Simulation summary

2H-WS2 (space group P63/mmc), +2% biaxial strain in the (0001) plane; r²SCAN+D3(BJ); computed Eg^dir: 1.639 eV; vs observed: unstrained WS2 (P63/mmc): smallest direct gap = 1.97 eV (spectroscopic ellipsometry)
orthorhombic Sr2Cu3AgTe4 (space group C222); DFT (r2SCAN); me*: 0.26 m_e
cubic CaCdAg4 (space group F-43m); MACE-MPA-0 (machine-learned potential); polycrystalline longitudinal elastic wave velocity vl: 3.372 km/s; aggregate shear-wave velocity VS: 1.681 km/s; Debye temperature ΘD from the average sound velocity: 202.9 K
trigonal Ca3Se2Te (space group P-3m1), pressurized to 2 GPa; DFT (r2SCAN); softest optical mode frequency at q = 0 (negative if unstable): 88.54 1/cm; κl,avg (300 K): 8.707 W/(m K); phonon thermal conductivity κph in the plane normal to c at 300 K: 8.608 W/(m K); c-axis phonon thermal conductivity κph at T = 300 K: 8.905 W/(m K); directionally averaged lattice thermal conductivity at 300 K without isotope scattering: 9.199 W/(m K)